Computed values

Q: What does r²SCAN give for sulvanite-type copper tantalum telluride?
A: The lowest optical phonon at the zone centre (negative if imaginary) is 66.51 cm⁻¹.

Task: estimate the PET-OMat-S (machine-learned potential) result for Pt3S4 [Fd-3m].
Answer: lowest optical phonon at the zone centre (negative if imaginary) -31.62 cm⁻¹

Q: What does PET-MAD-S 1.6 (machine-learned potential) give for HfN4Ti3 [R-3m] (-1% uniaxial deformation along [0001])?
A: The volume is 10.0 Å³ per atom.

Task: estimate the GGA-PBE result for Si7Ge4Sn3 [Cm] (+2.4% biaxial strain in the (010) plane).
Answer: volume 25.2 Å³ per atom

Q: What does rev-vdW-DF2 give for CdSnO2 [P4/nmm]?
A: The mean distance to the nearest neighbour is 2.241 Å, the lattice constant a is 4.053 Å and the mean distance from the Cd site to its 4 nearest neighbours is 2.223 Å.

Task: estimate the GGA-PBE result for indium oxide [C2/m].
Answer: volume 13.8 Å³ per atom
As measured, In2O3 (R-3c) has a volume of 12.61 Å³/atom (diffraction).

Task: estimate the PBE0@PBE result for GaInO3 [Cm] (-1.5% uniaxial deformation along [010]).
Answer: theoretical smallest direct gap 3.877 eV
When unstrained GaInO3 (β-Ga2O3 type, C2/m) is measured, the band gap is 3.3 eV (approximate).

Q: What does GGA-PBEsol give for AlGaIn2P4 [P-4m2] (biaxially strained by +1% in the (001) plane)?
A: The hole mass (harmonic mean over directions) is 0.205 m_e, the energy relative to the unstrained cell is 1.455 meV/atom and the mean in-plane stress, positive in tension is 1.042 GPa.

Task: estimate the PBE+D3(BJ) result for Na3SI [Pm-3m].
Answer: mean electron effective mass 0.28 electron masses

Task: estimate the PBE+D3(BJ) result for Mo2SSe3 [P-6m2] (biaxially strained by -0.75% in the (0001) plane).
Answer: mean electron effective mass 0.63 electron masses

Q: What does rev-vdW-DF2 give for Ge4SSe7 [Pm]?
A: The density of states within about 0.4 eV of the Fermi level is 0.322 states/eV per atom.

Q: What does r²SCAN give for AlGaTe3 [Cm] (remark: doubtful: it includes the strain energy of another functional's geometry)?
A: The formation energy is -0.34 eV per atom.

Task: estimate the r²SCAN result for CdPbSe2 [P4/mmm] (external pressure of 4 GPa).
Answer: density of states within about 0.2 eV of the Fermi level 0.122 states/eV per atom

Q: What does r²SCAN give for AlAs6B2In3 [Cm] (external pressure of 2.5 GPa)?
A: The volume is 21.4 Å³ per atom.

Q: What does BLYP give for an ultrathin sheet of Se6VZr2 (remark: doubtful)?
A: The density of states within about 0.2 eV of the Fermi level is 0.480 states/eV per atom.

Q: What does RPBE give for a sheet of PtSSe (remark: doubtful)?
A: The ionization potential is 6.35 eV.